Calculated properties

Zn3Al5 (P2/m) by r²SCAN → DOS within ~0.4 eV of EF 0.300 states/eV per atom
GeBi₂Te₄ (R3m, rhombohedral) by vdW-DF2 → computed band gap Eg 0.37 eV [experiment: GeBi2Te4 (R-3m): band gap = 0.2 eV]
In₂GaAl₃Sb₂As₄ (Cm, monoclinic) by r²SCAN → mean Sb–neighbor distance (4 nearest neighbors) 2.689 Å, mean As–neighbor distance (4 nearest neighbors) 2.541 Å
LaSc3 (Pm-3m) by r²SCAN → DOS within ~0.4 eV of EF 1.652 states/eV per atom, mixing energy relative to La and Sc in the Fm-3m structure 51.37 meV per atom
GaAl₄P₅ (Cm, monoclinic) by r²SCAN → a-axis length 6.703 Å, b-axis lattice constant 19.36 Å, c lattice constant 3.871 Å
MnCoAs (Pmm2, orthorhombic), (100) surface plane, 12.4 Å thick film by LDA → net magnetic moment μ 0.98 μB/atom
NbSiC2 (P63mc), Ga substituting for Si, 1 in 8 by GGA-PBEsol → substitution energy E_sub 0.91 eV
Sc₅Al₂N₇ (C2/m, monoclinic), neutral Sc vacancy defect (site 2 of 3), periodic cell with 42 atoms by HSE (remark: doubtful) → total spin moment ms of the cell 0.500 μ_B, largest on-site spin moment 0.237 μ_B
WN (P6₃mc, hexagonal), Sb at the W position, sublattice concentration 1/18 by GGA-PBEsol → substitution energy E_sub 1.83 eV
PtCoOSe (R3m, rhombohedral) by PET-MAD-S 1.6 (machine-learned potential) → Hill shear modulus 63.89 GPa, polycrystalline Young's modulus (Hill) 170.7 GPa, elastic stiffness constant C11 213.9 GPa, elastic stiffness constant C12 122.8 GPa, elastic stiffness constant C13 111.4 GPa, elastic stiffness constant C33 541.7 GPa
WMo₃S₄Te₄ (P3m1, trigonal), P at the S position (site 3 of 4), sublattice concentration 1/16 by LDA → computed energy gap between occupied and unoccupied states 0.000 eV
Cr₂AlB₂ MAB phase, +1% biaxial strain in the (100) plane, indexed on the ordered cell by r²SCAN → DOS within ~0.4 eV of EF 0.515 states/eV per atom
Au₄N₃F₃ (C2, monoclinic), (100) surface plane, 9.0 Å thick film by GGA-PBE → surface energy 0.45 J/m²
SnGeSiN₄ (Cm, monoclinic), neutral antisite Ge on the Sn sublattice, 28-atom cell, chemical potentials of the pure elements by vdW-DF (remark: doubtful: it includes the strain energy of another functional's geometry) → formation energy E_f -1.35 eV
MgPb₄SnS₆ (P2/m, monoclinic), (110) surface plane, 7.2 Å thick film by HSE → CBM depth below vacuum 3.46 eV
beta-HgS by HSE03 → computed band gap Eg 0.25 eV [experiment: HgS (F-43m): optical gap = 0.54 eV (film, absorption edge from transmission and reflection)]
Ba₂LaNbO₆ (C2/m, monoclinic), Sr at the La position, sublattice concentration 1/4 by r²SCAN → total spin moment ms of the cell 1 μ_B, largest on-site spin moment 0.077 μ_B
rutile MoO₂ (P4₂/mnm, tetragonal), (001) surface plane, 7.9 Å thick film by MACE-MPA-0 (machine-learned potential) → surface energy 1.79 J/m²
InGa₂N₃ (Cmc2₁, orthorhombic), (100) surface plane, 9.9 Å thick film by WC → E_vac − E_VBM 6.05 eV
clinocervantite (SbO₂), (001) surface plane, 9.1 Å thick film by GGA-PBEsol → surface energy 1.24 J/m²
CdI2-type TiTe₂ by LDA → mean atomic volume 25.4 Å³ per atom [experiment: volume = 26.76 Å³/atom (diffraction)]
Na₃Li₃Sb₂ (P3m1, trigonal) by MACE-MPA-0 (machine-learned potential) → mean atomic volume 24.6 Å³ per atom
Cd₄ZnSe₅ (I-4m2, tetragonal) by HSE → computed widest band gap in the vicinity of the Fermi level 1.616 eV, computed energy gap between occupied and unoccupied states 1.616 eV
PtPdAuIn (Pmm2), (110) surface, 7.1 Å film by GGA-PBEsol → DOS within ~0.2 eV of EF 0.350 states/eV per atom
MgCdZnO₃ (Cm, monoclinic) by GGA-PBEsol → a-axis length 17.52 Å, b-axis lattice constant 3.340 Å, c lattice constant 5.432 Å, ρ 5.226 g/cc, mean nearest-neighbour distance 2.002 Å, conventional unit cell angle β 90.59 °
Mg2SSe (P3m1), (11-20) surface, 10.3 Å film by SevenNet-l3i5 (machine-learned potential) → surface energy 0.50 J/m²
TiWSi₄ (F222, orthorhombic) by optB86b-vdW → DOS within ~0.2 eV of EF 0.322 states/eV per atom
LaAlNb2O8 (Cm) by GGA-PBE → mean atomic volume 14.9 Å³ per atom
ScInN₂ (P3m1, trigonal), Ti at the In position, Ti doping level: 25% by GGA-PBEsol → computed widest band gap in the vicinity of the Fermi level 1.063 eV, computed energy gap between occupied and unoccupied states 0.000 eV
Al₄SiO₈ (C2/m, monoclinic), (001) surface plane, 22.3 Å thick film by LDA → computed band gap Eg 2.47 eV [experiment: bulk Al4SiO8 (mullite, Pbam): band gap = 7.7 eV (single crystal, electron energy loss)]
CaGeSi (R3m), (11-20) surface, 11.8 Å film by optB86b-vdW → E_vac − EF 3.28 eV
AlInO₃ (R3c, rhombohedral), (11-20) surface plane, 7.8 Å thick film by LDA → CBM depth below vacuum 5.35 eV